DFT results

bismuth disulfide (space group #12) was studied in r2SCAN+rVV10, where its highest principal lattice thermal conductivity (LTC) at 300 K from an r2SCAN phonon BTE calculation equals 2.47 W/(m·K).

Lu4HfGe2O12 (space group #2) was studied in HSE, where its calculated VBM–CBM gap equals 4.85 eV.

Within r2SCAN+rVV10, Rb2AgTaSe4 (space group #70) is found to have a magnetic moment of 0.00 Bohr magnetons per atom.

Sc3PtAu2Si2Sb (space group Imm2) (gap: HSE06) was studied in Meep, on r2SCAN with the gap of HSE06, where its two-pitch best-focus delta of the mask equals 6.2 nm and its image contrast of the mask's dense lines equals 95.6 %.

triiron silicide (space group #225) was studied in r²SCAN, where its average volume per atom equals 11.1 Å^3/atom. Measurements on Fe3Si (Fm-3m) find a volume of 11.24 Å³/atom (diffraction).

Within r2SCAN+U, Ba10PtV6O24 (space group #147) is found to have a bulk modulus B of 60 GPa.

Within HSE, CuAlGeSiAs4 (space group I-4) is found to have an average volume per atom of 21.7 Å^3/atom.

Within derived from AMSET without the carriers' screening of phonons (r2SCAN's bands fitted to HSE06's, with spin-orbit coupling), and from the phonons' Boltzmann equation (r2SCAN+U), AgCu3O2 (space group Ibam) (temperature: 300) is found to have a maximum n-type thermoelectric figure of merit at 900 K (κL scaled from 300 K) of 0.79.

PdAu3H (space group #156) was studied in r²SCAN, where its current spin polarisation (positive for majority spin) equals 0.00 %, its smallest principal plasma frequency equals 7.10 eV, its maximum directional plasma frequency ωp,max equals 8.28 eV, its resistivity–MFP product equals 9.6 10⁻¹⁶ Ω m², its (ρλ)_min (best transport axis) equals 8.7 10⁻¹⁶ Ω m² and its ρλ along the worst axis equals 12.2 10⁻¹⁶ Ω m².

Te2O5 (space group P21/c) was studied in HSE, where its enthalpy of formation equals -0.86 eV/atom.

Within phonons alone in r2SCAN, at 300 K, Hf4Si3AsTe4 (space group #25) is found to have an electron mean free path λ at 300 K (r2SCAN) of 19.1 nm.

CsGeTe2 (space group #14) was studied in r2SCAN+rVV10, where its enthalpy of formation equals -0.62 eV/atom.

Ta2Tc5Ge2 (space group P3m1) was studied in r²SCAN, where its mass density equals 12.42 g/cm^3, its ΔE vs. competing phases equals 11 meV/atom, its cohesive energy Ec equals 6.43 eV/atom and its D(EF) equals 0.21 per eV per atom.

Within HSE, Ga2GeO5 (space group #10) is found to have a calculated direct gap Eg^dir of 4.06 eV.

Within HSE06+D3, Zn4AlSbTe4 (space group #160) is found to have a calculated VBM–CBM gap of 2.16 eV.

Ti2GeO6 (space group #136) was studied in r2SCAN+U, where its enthalpy of formation equals -2.81 eV/atom.

Within r²SCAN, Fe8NiRh3 (space group #123) is found to have a maximum on-site magnetic moment of 3.23 μB, a μ0M of 2.14 T, a magnitude of the spin polarisation of the Fermi-level density of states of 60 % and an energy of the lowest non-ferromagnetic order relative to the ferromagnetic state of 31 meV per magnetic atom.

Within r²SCAN, a (210)-oriented La2TaNbO2N4 surface (space group #31) is found to have a surface energy γ of 1.29 J m-2.

BiSbTe4 (space group Cm) (temperature: 600, bands: hse06, carriers: electrons, doping: 19) was studied in strained cells' levels (r2SCAN, without spin-orbit coupling), where its conduction-band deformation potential equals 2.3 eV.

Within r²SCAN, CsAlTe2 (space group #15) is found to have a magnetic moment of 0.00 Bohr magnetons per atom.

Within at 0 K, r2SCAN+rVV10, antimonic sulfide (space group #40) is found to have a largest clamped electro-optic coefficient of 25.88 pm/V, a maximum n³r (clamped) of 484.1 pm/V and a best-direction ratio of clamped n³r to the dielectric constant along the field of 27.98 pm/V.

Within HSE, silicon(IV) sulfide (space group #33) is found to have an average volume per atom of 22.5 Å^3/atom. In experiments on SiS2 (I-42d), the volume is 21.34 Å³/atom (diffraction).

Within r2SCAN+rVV10, a (010)-oriented wurtzite-derived Mg2SbN3 surface is found to have a surface energy γ of 1.69 J m-2.

Within r²SCAN, CaLu2Mg2Ti3O12 (space group #142) is found to have an enthalpy of formation of -3.43 eV/atom.

θ-Al2O3 (space group C2/m) (temperature: 300) was studied in r²SCAN, where its κL along c at 300 K (r2SCAN-BTE) equals 35.00 W/(m·K). In experiments on Al2O3 (sapphire, R-3c), the thermal conductivity is 0.4 W/(cm K) (single crystal, along c, 300 K).

rock-salt ZrC (space group Fm-3m) was studied in r²SCAN, where its mass density equals 6.56 g/cm^3, its ΔE vs. competing phases equals -65 meV/atom, its cohesive energy Ec equals 7.65 eV/atom and its D(EF) equals 0.13 per eV per atom. Experiment gives it a density of 6.56 g/cm³ (cubic, theoretical density) and a cohesive energy of 1530 kJ/mol (B1).

Within r²SCAN, PtAu3 (space group #166) (element: Pt) is found to have a mean screening shift of the Pt 4f7/2 core level of 0.21 eV.

Within Boltzmann equation in the hybrid HSE06, ZrSn2O6 (space group #29) is found to have an off-diagonal share of the lattice thermal conductivity at 300 K in an HSE06 BTE calculation of 6.00 %, a κph anisotropy ratio (max/min, 300 K, HSE06-BTE) of 1.27, a κL along the lowest-κ direction at 300 K (HSE06, BTE) of 11.15 W/(m·K), an average fractional linewidth Γ/ω at T = 300 K from the HSE06 phonon BTE of 1.10 % and a κl,avg (HSE06, T = 300 K) of 12.5 W/(m·K).

Within r²SCAN, the (100) surface of Ba4ScNb3O12 (space group Im-3m) is found to have a surface energy γ of 1.18 J m-2.

a (01-11)-oriented BeHfN2 surface (space group #156) was studied in r²SCAN (remark: may be polar), where its surface energy γ equals 1.44 J m-2.

CsAg3Hg2SnAs4Se12 (space group #112) was studied in HSE, where its calculated direct gap Eg^dir equals 1.89 eV.

Within r²SCAN, Na2ZnB6 (space group #123) is found to have a calculated VBM–CBM gap of 0.00 eV.